Computed values

| Compound | Space group | Case | Functional | Remark | Result | observed |
|---|---|---|---|---|---|---|
| Ag₃LaGa₂O₆ | C2/m, monoclinic | - | r2SCAN | - | volume 14.0 Å³ per atom | - |
| ordered Sn₀.₄₅Ge₀.₁₅Si₀.₄ | C2, monoclinic | -1% uniaxial deformation along [001] | PBEsol | - | volume 26.5 Å³ per atom | - |
| Ti₃Pd₃GeSi₂ | Imm2, orthorhombic | - | TPSS | - | volume 16.8 Å³ per atom | - |
| In₄BAs₃Sb₂ | Cm, monoclinic | (001)-plane biaxial strain: +2%, cell clamped out of plane | r2SCAN | - | energy relative to the unstrained cell 8.556 meV/atom; mean in-plane stress, positive in tension 2.465 GPa | - |
| HgCr2O4 | I41/amd | - | HSE06 | - | theoretical smallest direct gap 3.336 eV; largest spin moment on one atom 2.481 μB | HgCr2O4 (Fd-3m): ordered moment = 1.74 μB (for Cr, assuming a single magnetic phase, at a low temperature, by neutron diffraction, on a polycrystal) |
| Cr5Fe3 | Cmmm | - | r2SCAN | doubtful | magnetic moment 0.70 μB per atom | - |
| Si2N2O | Cmc21 | - | HSE06 | - | electron effective mass 0.46 electron masses | - |
| WAl5 | R32 | -1% biaxial strain in the (10-10) plane | PBEsol | - | volume 14.9 Å³ per atom | - |
| Y2ScGaN4 | Pmmm | - | Hartree-Fock | - | theoretical smallest direct gap 8.724 eV | - |
| Au₂ZnSiSe₄ | Pmn2₁, orthorhombic | -1% uniaxial deformation along [001] | r2SCAN | - | longest distance from Zn to its first shell of neighbours 2.958 Å | - |
| Mn₆FeGaO₂ | Fm3̄m, cubic | - | BLYP | - | density of states within about 0.2 eV of the Fermi level 0.569 states/eV per atom; spin polarisation near the Fermi level 0.43 %; largest spin moment on one atom 3.164 μB | - |
| MoIrNi | P21/m | - | PBEsol | - | volume 13.2 Å³ per atom | - |